First-principles data

CsSnClI2 (Pmmm), -0.5% biaxial strain in the (001) plane | GGA-PBEsol | lattice constant a 4.492 Å | unit cell dimension b 5.406 Å | lattice parameter c 8.314 Å | ρ_calc 4.448 g/cm3 | average nearest-neighbor distance 3.152 Å | shortest Sn–neighbor distance in the first coordination shell 2.703 Å
elpasolite Cs2LiYCl6 (Fm-3m) | GGA-PBE | lattice constant a 10.61 Å | ρ_calc 3.192 g/cm3 | average nearest-neighbor distance 2.869 Å | shortest Li–neighbor distance in the first coordination shell 2.660 Å | distance from lithium to the furthest atom in its first coordination sphere 2.660 Å [experimental value: a = 10.486 Å (diffraction), density = 3.31 g/cm³]
TaSnSe4, ultrathin sheet, uniaxially strained by +3% along a shortest lattice vector | GGA-PBEsol | lattice constant a 3.722 Å | unit cell dimension b 6.674 Å | average nearest-neighbor distance 2.609 Å | thickness t measured between outermost atomic centres 3.092 Å | shortest Ta–neighbor distance in the first coordination shell 2.559 Å | distance from tantalum to the furthest atom in its first coordination sphere 2.615 Å
ordered Hf0.5Zr0.5N (No. 164) | r²SCAN | lattice constant a 3.159 Å | lattice parameter c 10.91 Å | ρ_calc 10.48 g/cm3 | average nearest-neighbor distance 2.270 Å
Cs2YAsSe (No. 187), +2.4% uniaxial strain parallel to [11-20] | GGA-PBEsol | lattice constant a 4.673 Å | ρ_calc 3.972 g/cm3 | average nearest-neighbor distance 3.107 Å | shortest As–neighbor distance in the first coordination shell 2.728 Å | distance from arsenic to the furthest atom in its first coordination sphere 2.733 Å | average lateral strain -1.281 %
Ga2Al2GeO8 (C2/m), at 1.5 GPa | GGA-PBEsol | lattice constant a 11.86 Å | unit cell dimension b 2.949 Å | lattice parameter c 9.282 Å | ρ_calc 4.918 g/cm3 | average nearest-neighbor distance 1.842 Å | shortest Ge–neighbor distance in the first coordination shell 1.840 Å
Hf2SSe3, sheet | GGA-PBE | lattice constant a 3.743 Å | unit cell dimension b 12.95 Å | average nearest-neighbor distance 2.630 Å | thickness t measured between outermost atomic centres 3.261 Å
NbWCN (No. 51), (001) in-plane biaxial strain of -3% | r²SCAN | lattice constant a 5.381 Å | unit cell dimension b 2.872 Å | lattice parameter c 5.221 Å | ρ_calc 12.46 g/cm3 | average nearest-neighbor distance 2.151 Å | shortest W–neighbor distance in the first coordination shell 2.140 Å
Ag2SnV3O8 (No. 9) | PBE+U | lattice constant a 6.151 Å | unit cell dimension b 11.03 Å | lattice parameter c 10.23 Å | conventional unit cell angle β 92.20 degrees
Eu3Ni4Ga4 (No. 217) | PBE+U | lattice constant a 7.524 Å [experimental value: a = 7.505 Å (diffraction)]
zirconium nitride bromide (No. 59) | r2SCAN+D3(BJ) | lattice constant a 3.610 Å | unit cell dimension b 4.104 Å | lattice parameter c 8.700 Å | ρ_calc 4.769 g/cm3 | average nearest-neighbor distance 2.346 Å | shortest Zr–neighbor distance in the first coordination shell 2.141 Å [experimental value: a = 3.581, b = 4.116, c = 8.701 Å (diffraction, on the paper's own axes)]
EuSrAsI (No. 160) | GGA-PBEsol | lattice constant a 4.459 Å | lattice parameter c 22.69 Å | ρ_calc 5.627 g/cm3 | average nearest-neighbor distance 3.087 Å | shortest Eu–neighbor distance in the first coordination shell 2.966 Å | distance from europium to the furthest atom in its first coordination sphere 2.966 Å